Simulation summary

Crystal, Symmetry, Functional, Remark, Formation energy per atom [eV per atom], lab value
ordered Cd0.75Zn0.25Se, "R3m, #160", optB88-vdW, -, -0.6, -
La2Ge2S, R-3m, hybrid DFT (HSE06), -, -1.4, -
Ca2PbCl6, "C2/m, #12", rVV10, -, -2.2, -
Cs2Mg2Si2O7, P-31m, DFT-LDA, doubtful: it includes the strain energy of another functional's geometry, -2.8, -
La6GaFeO2, "Fm-3m, #225", DFT (r2SCAN), not the ground state, -1.2, -
Cs2Al2N2S, C2/m, DFT-LDA, -, -1.0, -
Ga2Al2N3Sb, C2, PET-OMAD-S (machine-learned potential), -, -0.4, -
BaCd2Pb3S6, "C2/m, #12", DFT-LDA, doubtful: it includes the strain energy of another functional's geometry, -0.8, -
RbNaCdO2, "C2/m, #12", MACE-MPA-0 (machine-learned potential), -, -1.3, -
beta-diniobium nitride, -, DFT-LDA, -, -1.4, "formation enthalpy = -255.6 kJ/mol (298.15 K, combustion bomb calorimetry)"
In3AlNAs3, Cm, MS-PBEl, -, -0.1, -
chalcopyrite BeSiAs2, -, DFT (r2SCAN), -, -0.3, -